Simulation summary

With GGA-PBEsol, we obtain for AlSc2PAs2 (P-6m2) an average volume per atom of 26 A^3/atom.
Calculations on In2B3Al3N8 (Pm) with GGA-PBE yield an average volume per atom of 10 A^3/atom.
Calculations on hexagonal diamond (C) (+1.6% biaxial strain in the (0001) plane) with LCBOP (force field) yield an average volume per atom of 6 A^3/atom. When unstrained C (P63/mmc) is measured, the volume is 5.66 Å³/atom (diffraction).
Calculations on CdZnTe2 (R3m) (-2.4% biaxial strain in the (0001) plane) with PET-OMat-S (machine-learned potential) yield an average volume per atom of 32 A^3/atom.